Computed values

Crystal  Space group  Theory  Remark  V/N [Å³ per atom]  experiment
CeCu2Ge2  I4/mmm  MACE-MPA-0 (machine-learned potential)  -  17.7  -
Ge1 N8 Si4 Sn1  Pm, No. 6  PET-OMAD-S (machine-learned potential)  -  11.7  -
AlBSbP  I212121  PBEsol  -  19.0  -
chalcopyrite In0.5Ga0.5P  -  PBEsol  -  22.5  -
Al2 As5 Ga1 In2  R3m, No. 160  MACE-MPA-0 (machine-learned potential)  -  25.8  -
w-BN  -  PET-MAD-S 1.6 (machine-learned potential)  -  5.9  BN (F-43m): volume 5.91 Å³/atom (diffraction)
S2 Se2 Sn1 Zr1  Pm, No. 6  MACE-MPA-0+D3(BJ) (machine-learned potential)  -  23.5  -
CuAg2TaSe4  P-42m  PET-OMat-S (machine-learned potential)  -  28.0  -
Ge  -  PET-MAD-S 1.6 (machine-learned potential)  -  23.0  volume 22.64 Å³/atom (298 K, diffraction)
La1 O14 Y3 Zr4  R-3m, No. 166  r2SCAN  -  13.5  -
S1 Y1  Immm, No. 71  PBE  -  21.1  S1 Y1 (Fm-3m): volume 20.65 Å³/atom (diffraction)
Si8 Ti1 V2 Zr1  C222, No. 21  PBE  -  14.2  -
Ca2NI  R-3m  LDA  -  21.5  -
Mn3IrN  R-3m  SevenNet-l3i5 (machine-learned potential)  not the ground state  11.9  Mn3IrN (Pm-3m): volume 11.98 Å³/atom (diffraction)
GeSi2N4  Cc  PBEsol  -  10.2  -
ordered Si0.375Ge0.625  P-43m, No. 215  PBEsol  -  21.8  -
S2 Sn1  Fd-3m, No. 227  PET-MAD-S 1.6 (machine-learned potential)  -  23.6  -
S1 Te2 Y2  Amm2, No. 38  optB86b-vdW  -  33.4  -
ordered GaP0.25Sb0.75  Amm2, No. 38  LDA  -  25.6  -
Al2 As1 In2 P3  Pmm2, No. 25  LDA  -  22.9  -
ordered Sn0.75Ge0.25Te  R3m, No. 160  PET-OMAD-S (machine-learned potential)  -  30.1  -
HfZrNb2O8  P422  PBE  -  11.2  -
ordered InAs0.4Sb0.6  I-4m2, No. 119  PET-OMAD-S (machine-learned potential)  -  32.0  -
MnNiTe2  R-3m  PBEsol  -  19.8  -